Computed values

compound  space group  system  functional  volume [Å³/atom]  lab value
Bi3AsTe3  P2_1/m  -  HSE06+D3  31.0  -
BaAl2Si2O8  P-3  -  r2SCAN  14.6  BaAl2Si2O8 (P21/c): volume = 14.35 Å³/atom (diffraction)
Cs2In4O7  P-31m  -  r2SCAN  16.3  -
CuInTeS  I2_12_12_1  -  r2SCAN+rVV10  25.1  -
LuB4  P4/mbm  no spin  r2SCAN+rVV10  9.7  -
BaS (barium monosulfide)  Pm-3m  -  r2SCAN+rVV10  27.7  BaS (Fm-3m): volume = 32.58 Å³/atom (diffraction)
SmInS3  Pnma  -  r2SCAN+rVV10  20.9  -
HfTi3N4  Cmmm  -  r2SCAN  10.1  -
Mg2GeO4 (magnesium orthogermanate)  Imma  -  r2SCAN+rVV10  10.2  Mg2GeO4 (Fd-3m): volume = 10.01 Å³/atom (diffraction)
Na2ZrSe3  C2/m  -  r2SCAN+rVV10  23.5  volume = 23.81 Å³/atom (diffraction)
HfGa  Pnma  -  r2SCAN  18.4  HfGa (Pbcm): volume = 18.35 Å³/atom (diffraction)
Hf2NbMn8Al  P3m1  -  r2SCAN  15.2  -
LaNi5P3  Cmcm  -  r2SCAN  13.4  volume = 13.62 Å³/atom (diffraction)
Nd2GeP  Cmcm  -  HSE06  25.5  -
cubic disodium molybdate  -  -  HSE06  13.5  volume = 13.50 Å³/atom (298 K, diffraction)
scheelite-type calcium molybdenum oxide  -  -  r2SCAN  13.0  volume = 12.99 Å³/atom (298 K, diffraction)
Mg4CdTe5  P3m1  -  r2SCAN+rVV10  33.7  -
Rb2HgSe2  Pbam  -  r2SCAN+rVV10  35.5  -
Lu6MgZrTa8O32  C2  spin polarization neglected  r2SCANh  12.0  -
MgIn2SnN4  I-42m  -  r2SCAN  14.8  -
NbZn2Ga  P4/mmm  -  r2SCAN+rVV10  14.8  -
CoMnO4  Pmc2_1  -  r2SCAN+U+rVV10  10.2  -
Bi2OS2  C2/m  -  r2SCAN+D4  23.5  -
LuCuS2  Pnma  -  r2SCAN  19.7  volume = 20.06 Å³/atom (diffraction)